[DFT-r2SCAN] trigonal intermetallic FeNi9Ga2 (space group #164): net moment = 0.61 μB/atom
[r2SCAN+rVV10] monoclinic ordered Mg0.2Zn0.8O (space group #4): net moment = 0.00 μB/atom
[DFT-r2SCAN] orthorhombic In2VO4(PO4) (space group #38): net moment = 0.00 μB/atom
[r2SCAN+rVV10] trigonal In2Ga2V2O11 (indium gallium vanadium oxide) (space group #150): net moment = 0.00 μB/atom
[DFT-r2SCAN] triclinic Y3NbO7 (yttrium niobium oxide) (space group #1): net moment = 0.00 μB/atom
[r2SCAN+rVV10] cubic HgFe2O4 (mercury ferrite) (space group #227): net moment = 0.00 μB/atom
[DFT-r2SCAN] tetragonal W2Os5SiB2 (space group #127): net moment = 0.00 μB/atom
[DFT-r2SCAN] FePd3 (space group P-3m1): net moment = 1.05 μB/atom; vs lab value: FePd3 (Pm-3m): saturation moment per atom = 1.147 μB (experimental moment per unit cell)